Computed values

crystal; space group; case; expt.; method; result
RbLiZnS2; I-4m2; -; -; r²SCAN; calculated lowest direct bandgap 3.125 eV
Pb3MoO6; C2/m, no. 12; (001)-plane biaxial strain: -2%; -; HSE06; "calculated lowest direct bandgap 2.034 eV; median energy of optical transitions 6.014 eV; strain energy 5.894 meV per atom; average in-plane normal stress (+ tensile, − compressive) -2.941 GPa"
Ta2O5; C2/m, no. 12; -; Ta2O5 (Amm2): band gap = 4.0 eV (powder, diffuse reflectance); TPSSh; "calculated lowest direct bandgap 4.389 eV; median energy of optical transitions 8.699 eV"
alpha-MoO3; -; (010)-plane biaxial strain: +0.8%; MoO3 (orthorhombic alpha-MoO3, Pnma): smallest direct gap = 3.2 eV (nanostructure, diffuse reflectance spectroscopy); r2SCAN+rVV10; calculated lowest direct bandgap 3.224 eV
C4Br2F6Te; C2/c, no. 15; lattice parameters set to C4Cl2F6Te values; -; r2SCAN+D4; calculated lowest direct bandgap 2.743 eV
ordered In0.5Al0.5N; P3m1, no. 156; -; In0.5Al0.5N (alloy, wurtzite, P63mc): optical gap = 2.56 eV (film, sputtered on sapphire, degenerate n-type 10^20-10^21 cm-3, Burstein-Moss shifted); evGW0@r2SCAN; calculated lowest direct bandgap 2.338 eV
Cs2PdH6; Fm-3m, no. 225; lattice parameters set to Rb2PdH6 values; -; DD-RSH-CAM; calculated lowest direct bandgap 5.744 eV
Rb2TaNbO6; Imm2, no. 44; +2.25% shear deformation between [010] and [100]; -; DD-RSH-CAM; calculated lowest direct bandgap 4.776 eV